ZnCd$_{2}$S$_{3}$ in P3m1, #156, fixed Cd$_{2}$ZnSe$_{3}$ cell | DFT-PBE | shear modulus (Hill average) 18.72 GPa | Young's modulus (Hill average) 46.09 GPa | elastic constant C11 53.43 GPa | elastic constant C12 18.04 GPa | elastic constant C13 11.77 GPa
ZnHgCdTe$_{3}$ in P3m1, #156 | Stillinger-Weber (force field) | shear modulus (Hill average) 17.89 GPa | Young's modulus (Hill average) 47.56 GPa | elastic constant C11 76.39 GPa | elastic constant C12 36.23 GPa | elastic constant C13 30.93 GPa | elastic constant C33 70.35 GPa
TaNb4P5 in P-6m2 | PET-OMAD-S (machine-learned potential) | shear modulus (Hill average) 102.5 GPa | Young's modulus (Hill average) 258.3 GPa | elastic constant C11 244.2 GPa | elastic constant C12 108.1 GPa | elastic constant C13 148.7 GPa | elastic constant C33 362.7 GPa
ScF$_{3}$ in Pm-3m, #221 | DFT (r2SCAN) | shear modulus (Hill average) 43.44 GPa | Young's modulus (Hill average) 112.9 GPa | elastic constant C11 254.5 GPa | elastic constant C12 13.42 GPa | elastic constant C44 18.29 GPa
PtPdSeTe in Pmm2, #25 | SevenNet-0 (machine-learned potential) | shear modulus (Hill average) 11.36 GPa | Young's modulus (Hill average) 32.65 GPa | Poisson's ratio (Hill average) 0.437 | longitudinal speed of sound in a polycrystal 3.424 km/s | transverse speed of sound in a polycrystal 1.148 km/s | elastic Debye temperature 133.9 K
NiReSb in F-43m, #216 | MACE-MPA-0 (machine-learned potential) | shear modulus (Hill average) 26.05 GPa | Young's modulus (Hill average) 74.21 GPa | elastic constant C11 209.9 GPa | elastic constant C12 141.5 GPa | elastic constant C44 21.68 GPa | Poisson's ratio (Hill average) 0.425
MoNbSe$_{2}$Te$_{2}$ in P2/m, #10 | SevenNet-l3i5 (machine-learned potential) | shear modulus (Hill average) 7.69 GPa | Young's modulus (Hill average) 19.95 GPa
ordered Al$_{0.4}$Sc$_{0.6}$N in Immm, #71 | PET-OMAD-S (machine-learned potential) | shear modulus (Hill average) 151.3 GPa | Young's modulus (Hill average) 368.4 GPa
rutile SnO2 in P42/mnm | DFT-PBE | shear modulus (Hill average) 84.00 GPa | Young's modulus (Hill average) 216.6 GPa | elastic constant C11 208.8 GPa | elastic constant C12 139.7 GPa | elastic constant C13 127.2 GPa [expt.: shear modulus 101.7 GPa, Young's modulus 263 GPa (298 K), C11 261.7 GPa (cassiterite (rutile structure), 298 K), C12 177.2 GPa (single crystal), C13 156 GPa (single crystal, ultrasonic pulse superposition)]
ZnTh$_{2}$ in I4/mcm, #140 | PET-OMat-S (machine-learned potential) | shear modulus (Hill average) 25.35 GPa | Young's modulus (Hill average) 67.55 GPa | elastic constant C11 105.6 GPa | elastic constant C12 57.45 GPa | elastic constant C13 45.61 GPa | elastic constant C33 97.97 GPa
V$_{2}$C in Fd-3m, #227 | SevenNet-0 (machine-learned potential) | shear modulus (Hill average) 74.38 GPa | Young's modulus (Hill average) 199.8 GPa | elastic constant C11 287.8 GPa | elastic constant C12 174.1 GPa | elastic constant C44 89.04 GPa
rutile-type SiO$_{2}$ | BLYP | shear modulus (Hill average) 186.7 GPa | Young's modulus (Hill average) 447.4 GPa | elastic constant C11 349.7 GPa | elastic constant C12 153.7 GPa | elastic constant C13 164.0 GPa [expt.: shear modulus 220 GPa (stishovite), Young's modulus 531 GPa (ultrasonic sound velocities), C11 453 GPa (stishovite (rutile structure), 298 K), C12 211 GPa (stishovite (rutile structure), 298 K), C13 203 GPa (stishovite (rutile structure), 298 K)]
SrMgFeH6 in F-43m | MACE-MPA-0+D3(BJ) (machine-learned potential) | shear modulus (Hill average) 28.13 GPa | Young's modulus (Hill average) 73.95 GPa | elastic constant C11 135.7 GPa | elastic constant C12 31.87 GPa | elastic constant C44 18.19 GPa | Poisson's ratio (Hill average) 0.315
Al$_{2}$YLaO$_{6}$ in P4/mmm, #123 | DFT (r2SCAN) | shear modulus (Hill average) 146.4 GPa | Young's modulus (Hill average) 358.3 GPa | elastic constant C11 378.3 GPa | elastic constant C12 140.3 GPa | elastic constant C13 132.3 GPa
YSc$_{2}$N$_{3}$ in P-3m1, #164 | DFT-PBE (remark: doubtful) | shear modulus (Hill average) 135.6 GPa | Young's modulus (Hill average) 325.5 GPa | elastic constant C11 361.8 GPa | elastic constant C12 93.17 GPa | elastic constant C13 84.94 GPa | elastic constant C33 379.4 GPa
Mg$_{3}$Pb$_{2}$As$_{2}$O$_{2}$ in I4/mmm, #139 | WC | shear modulus (Hill average) 42.51 GPa | Young's modulus (Hill average) 105.2 GPa | elastic constant C11 138.2 GPa | elastic constant C12 63.90 GPa | elastic constant C13 36.03 GPa | elastic constant C33 82.26 GPa